Computed values

Task: estimate the Vashishta (force field) result for quartz (SiO$_2$) (#154).
Answer: volume 13 A^3/atom
Experiment gives it a volume of 12.54 Å³/atom (diffraction).

Q: What does SCAN give for BaPbMoWO8 (I-4)?
A: The volume is 16 A^3/atom.

Q: What does PBEsol give for zinc-blende ZnSe (#216)?
A: The volume is 22 A^3/atom.
When ZnSe (F-43m) is measured, the volume is 22.76 Å³/atom (diffraction).

Q: What does PBE give for AlIn$_2$Ga$_3$N$_6$ (#12)?
A: The volume is 11 A^3/atom.

Task: estimate the r2SCAN result for Sc$_9$B$_3$In$_2$Sn (#164).
Answer: volume 20 A^3/atom

Q: What does PET-OMAD-S (machine-learned potential) give for K$_3$Na (#225)?
A: The volume is 61 A^3/atom.

Task: estimate the PBE result for HfZrTi$_2$O$_8$ (#3).
Answer: volume 13 A^3/atom

Task: estimate the PBE result for MnFeNi2 (P4/mmm).
Answer: volume 12 A^3/atom